Within optB88-vdW, Y substituting for Ta (next to 3 S and 3 Se) in TaWS2Se2 (P3m1) (1 in 6) is found to have a near-Fermi-level density of states (DOS, window half-width ≈ 0.4 eV) of 0.298 states/eV per atom. Pt2Ga3 (P-3m1) was studied in r2SCAN+rVV10, where its near-Fermi-level density of states (DOS, window half-width ≈ 0.4 eV) equals 0.207 states/eV per atom. Within GGA-PBEsol, the neutral H interstitial in ZrTi₂N₃ (P3̄m1) (calculated in a cell of 24 atoms) is found to have a near-Fermi-level density of states (DOS, window half-width ≈ 0.4 eV) of 0.372 states/eV per atom. Within GGA-PBEsol, a Zn substitutional on As (8-fold site) in YCuAs₂ (P4/nmm) (on 1 of 16 sublattice sites) is found to have a near-Fermi-level density of states (DOS, window half-width ≈ 0.4 eV) of 0.219 states/eV per atom. Within WC, a neutral Ta vacancy defect (11-fold site) in Ta₅Ge₃ (Fmmm) (calculated in a cell of 32 atoms) (remark: doubtful: the average over energy may be far from the value at the Fermi level itself, and can even change the other way) is found to have a near-Fermi-level density of states (DOS, window half-width ≈ 0.4 eV) of 0.373 states/eV per atom. Within GGA-PBEsol, S-MgCuAl₂ is found to have a near-Fermi-level density of states (DOS, window half-width ≈ 0.4 eV) of 0.271 states/eV per atom. Within r²SCAN, a Se substitutional on N (site 4 of 6) in HfZr₄TiN₆ (Cm) (dopant: Se, 16.7%) is found to have a near-Fermi-level density of states (DOS, window half-width ≈ 0.4 eV) of 0.372 states/eV per atom. Within GGA-PBEsol, a neutral N vacancy defect (site 2 of 3) in Hf₄ZrN₅ (R3̄m) (calculated in a cell of 40 atoms) is found to have a near-Fermi-level density of states (DOS, window half-width ≈ 0.4 eV) of 0.296 states/eV per atom. Within PBE+D3(BJ), a neutral Ta vacancy defect (site 3 of 3) in Ta₃NbS₈ (Pmm2) (calculated in a cell of 24 atoms) (remark: doubtful) is found to have a near-Fermi-level density of states (DOS, window half-width ≈ 0.4 eV) of 0.609 states/eV per atom. Within PW91, Li substituting for Ni in NiO (Fm-3m) (25% Li) (remark: not the ground state) is found to have a near-Fermi-level density of states (DOS, window half-width ≈ 0.4 eV) of 0.704 states/eV per atom, a total magnetic moment per cell of 0.001 μ_B and a largest single-site spin moment (m_max) of 0.000 μ_B. A neutral Cu-on-Ca antisite defect in infinite-layer CaCuO₂ (calculated in a cell of 32 atoms) was studied in LDA, where its near-Fermi-level density of states (DOS, window half-width ≈ 0.4 eV) equals 0.254 states/eV per atom. A S substitutional on N in Nb₂CN (Imm2) (dopant: S, 25%) was studied in LDA (VWN), where its near-Fermi-level density of states (DOS, window half-width ≈ 0.4 eV) equals 0.460 states/eV per atom. A neutral Mg vacancy in Mg3Pt2Al (Fd-3m) (24-atom cell) was studied in GGA-PBEsol, where its near-Fermi-level density of states (DOS, window half-width ≈ 0.4 eV) equals 0.379 states/eV per atom. Within GGA-PBE, LiCa (P4/mmm) is found to have a near-Fermi-level density of states (DOS, window half-width ≈ 0.4 eV) of 0.868 states/eV per atom, an orientationally averaged unscreened plasma frequency of 5.530 eV, an ω_p (basal plane) of 5.525 eV, a c-axis Drude plasma frequency of 5.541 eV, a bulk resistivity × MFP, directional mean of 11.00 10⁻¹⁶ Ω m² and a basal-plane ρλ of 11.05 10⁻¹⁶ Ω m². Zr₂AlAsTe₂ (P4̄m2) was studied in rev-vdW-DF2, where its near-Fermi-level density of states (DOS, window half-width ≈ 0.4 eV) equals 0.265 states/eV per atom. N substituting for C in Si3C2Ge (Imm2) (25% N) was studied in GGA-PBEsol, where its near-Fermi-level density of states (DOS, window half-width ≈ 0.4 eV) equals 0.159 states/eV per atom. Hf₄CN₂ (I4/mmm) was studied in LDA, where its near-Fermi-level density of states (DOS, window half-width ≈ 0.4 eV) equals 0.418 states/eV per atom. A neutral Pb vacancy defect in SrCa₆Pb (P4/mmm) (calculated in a cell of 32 atoms) was studied in GGA-PBE, where its near-Fermi-level density of states (DOS, window half-width ≈ 0.4 eV) equals 0.918 states/eV per atom. Within GGA-PBEsol, a B substitutional on C in Ti₃C₂Ge (P6₃/mmc) (dopant: B, 8.33%) is found to have a near-Fermi-level density of states (DOS, window half-width ≈ 0.4 eV) of 0.287 states/eV per atom. TiNbC (P3m1) was studied in r²SCAN, where its near-Fermi-level density of states (DOS, window half-width ≈ 0.4 eV) equals 0.736 states/eV per atom. Within GGA-PBE, CsCl-type CoAl is found to have a near-Fermi-level density of states (DOS, window half-width ≈ 0.4 eV) of 0.426 states/eV per atom. Within PBE+D3(BJ), an I substitutional on Te (site 1 of 6) in TiPd₄Te₆Se₄ (P3m1) (dopant: I, 16.7%) is found to have a near-Fermi-level density of states (DOS, window half-width ≈ 0.4 eV) of 0.562 states/eV per atom. Within GGA-PBE, an As substitutional on Sn in Si₂GeSn (R3m) (on 1 of 7 sublattice sites) (remark: doubtful) is found to have a near-Fermi-level density of states (DOS, window half-width ≈ 0.4 eV) of 0.171 states/eV per atom. An In substitutional on Sn in SnGe₃ (R3m) (dopant: In, 14.3%) was studied in r²SCAN, where its near-Fermi-level density of states (DOS, window half-width ≈ 0.4 eV) equals 0.139 states/eV per atom. Within GGA-PBE, CoNi₂Fe₃ (P3m1) is found to have a near-Fermi-level density of states (DOS, window half-width ≈ 0.4 eV) of 0.865 states/eV per atom, an electron spin polarization in an energy window around E_F of -54.68 % and a largest single-site spin moment (m_max) of 2.776 μ_B. Within GGA-PBE, rock-salt HfN (Fm3̄m) is found to have a near-Fermi-level density of states (DOS, window half-width ≈ 0.4 eV) of 0.316 states/eV per atom, a polycrystalline shear modulus in the Voigt-Reuss-Hill approximation of 153.2 GPa, a VRH-averaged elastic modulus E of 385.2 GPa, an elastic stiffness constant C11 of 571.3 GPa, an elastic stiffness constant C12 of 111.4 GPa and an elastic stiffness constant C44 of 116.0 GPa. When HfN (Fm-3m) is measured, the shear modulus is 202 GPa (cubic), the Young's modulus is 498 GPa (rock salt, orientation average from single-crystal elastic constants), the C11 is 679 GPa (rock salt), the C12 is 119 GPa (295 K, neutron scattering) and the C44 is 150 GPa (295 K, neutron scattering). O substituting for N (next to 1 Al and 3 Ga) in Ga3AlN2P2 (P3m1) (1 in 8) was studied in GGA-PBEsol, where its near-Fermi-level density of states (DOS, window half-width ≈ 0.4 eV) equals 0.081 states/eV per atom. A neutral W-on-Si antisite (site 1 of 2) in WSiC2 (P3m1) (32-atom cell) was studied in PW91, where its near-Fermi-level density of states (DOS, window half-width ≈ 0.4 eV) equals 0.343 states/eV per atom. ReWMo₂O₁₂ (I4mm) was studied in GGA-PBEsol, where its near-Fermi-level density of states (DOS, window half-width ≈ 0.4 eV) equals 0.139 states/eV per atom and its energy of mixing ΔE_mix (reference states: WMoO₆ and ReMoO₆, both in space group P4mm) equals 2.948 meV/atom. Within PBE+D3, an In substitutional on Sb in Na₆HgSb (P6̄m2) (on 1 of 6 sublattice sites) is found to have a near-Fermi-level density of states (DOS, window half-width ≈ 0.4 eV) of 0.365 states/eV per atom. Within GFN1-xTB (tight binding), a neutral Se-on-S antisite defect in NbPtSSe₃ (P3m1) (calculated in a cell of 24 atoms) is found to have a near-Fermi-level density of states (DOS, window half-width ≈ 0.4 eV) of 0.824 states/eV per atom. A W substitutional on Mo (site 1 of 3) in TiMo₃CN₃ (P3m1) (dopant: W, 16.7%) was studied in GGA-PBE, where its near-Fermi-level density of states (DOS, window half-width ≈ 0.4 eV) equals 0.499 states/eV per atom.